orthorhombic lanthanum orthoferrite in No. 62 by DFT (r2SCAN) => cell volume per atom 12.1 A^3/atom [lab value: volume 12.14 Å³/atom (275 K, diffraction)]